1. ZrW2O8 in P213, #198: r²SCAN (remark: without LO-TO splitting) highest Γ-point phonon frequency 1036 cm^-1 [measured: highest zone-centre phonon 1030 cm⁻¹ (powder, 298 K, Raman)]
2. SrB2O4 in C2: r²SCAN static dielectric constant 6
3. Ti3Nb2CN4 in P-3m1, #164: r2SCAN with the coupling to phonons electronic heat capacity coefficient γel (r2SCAN functional) 10.50 mJ/(mol K²)
4. ErPd5As in P4/mmm, #123: r²SCAN (remark: 4f moments left out) net magnetization 0.0 μB per atom
5. CdZn(CN2)2 in I-42d, #122: r2SCAN+rVV10 net magnetization 0.0 μB per atom
6. Sr8MnGe in P63/mmc, #194: r²SCAN net magnetization 0.0 μB per atom
7. HgHfV2O8 in I-4, #82: r2SCAN+U V/N 11 Å³ per atom
8. LiAlC in Pnma: G0W0@r2SCAN theoretical direct bandgap Eg,dir (G0W0 with SOC) 1.98 eV, theoretical offset of the smallest direct gap above the band gap in G0W0 with SOC 0.00 eV
9. ordered Ge3Sb1.5As0.5 in Pm, #6, temperature: 300: r2SCAN+rVV10 r2SCAN-BTE phonon thermal conductivity at room temperature, maximised over all directions 20.07 W m⁻¹ K⁻¹, lattice contribution to the thermal conductivity at room temperature (directional average, single isotope per element, r2SCAN + BTE) 10.95 W m⁻¹ K⁻¹, four-phonon contribution to the total scattering rate of heat-carrying phonons at room temperature (BTE, r2SCAN) 8.0 %, phonon mean free path at 50% cumulative lattice thermal conductivity at room temperature (BTE, r2SCAN) 110.0 nm, lattice contribution to the thermal conductivity along a at room temperature (Boltzmann transport, r2SCAN functional) 9.66 W m⁻¹ K⁻¹, r2SCAN lattice thermal conductivity κL in the b direction at room temperature from the phonon Boltzmann equation 20.07 W m⁻¹ K⁻¹
10. BiMnTiO5 in Pbam, #55, temperature: 300: HSE06 (remark: without scattering by spins) BTE-calculated κ_latt in the direction of easiest heat flow at room temperature (DFT-HSE06) 2.76 W m⁻¹ K⁻¹, mean phonon thermal conductivity κph at room temperature for isotopically pure material (Boltzmann transport, HSE06) 2.19 W m⁻¹ K⁻¹, a-axis lattice thermal conductivity at room temperature (BTE, HSE06) 1.76 W m⁻¹ K⁻¹, lattice thermal conductivity κb at room temperature from HSE06 BTE calculations 2.00 W m⁻¹ K⁻¹, κL along c at room temperature (HSE06, phonon BTE) 2.76 W m⁻¹ K⁻¹
11. MgCoRhS4 in Imma, #74: r²SCAN E_f -0.8 eV per atom
12. Cs2PbCdBr3Cl3 in R3, #146: DD-RSH-CAM with spin-orbit coupling theoretical energy band gap 4.2 eV